DFT results

Calculations on an ultrathin sheet of ordered TiTe$_{1.5}$S$_{0.5}$ (in-plane ε$_{xx}$ = ε$_{yy}$ = +1.5%) with PBEsol yield a calculated E$_g$ of 0.00 eV.
With rSCAN, we obtain for Y$_2$O$_3$ (yttrium oxide) (space group C2/m) (using the La$_2$O$_3$ cell parameters) a calculated E$_g$ of 4.11 eV. As measured, unstrained Y2O3 (Ia-3) has a band gap of 5.6 eV (approximate value).
With PBEsol, we obtain for AgCoO$_2$ (silver cobalt oxide) (space group R-3m) (+4.5% shear, axes [0001] and [11-20]) a calculated E$_g$ of 0.22 eV.
With PBE, we obtain for InP$_3$ (indium triphosphide) (space group R-3m) a calculated E$_g$ of 0.00 eV.
Calculations on ordered In$_{0.5}$Ga$_{0.5}$N (space group P3m1) with MS2 yield a calculated E$_g$ of 0.27 eV. When In0.5Ga0.5N (alloy, wurtzite, P63mc) is measured, the band gap is 1.75 eV (film, 295 K, optical absorption).
With GFN1-xTB (tight binding), we obtain for B$_8$N$_7$P (space group Cm) (uniaxial strain ε = +1.6% along [100]) a calculated E$_g$ of 3.63 eV.
Calculations on NbMoS$_4$ (space group P-6m2) (uniaxial strain ε = +1.5% along [11-20]) with MS2 yield a calculated E$_g$ of 0.00 eV.
With PBEsol, we obtain for an ultrathin sheet of NdLaBr$_4$ a calculated E$_g$ of 0.00 eV.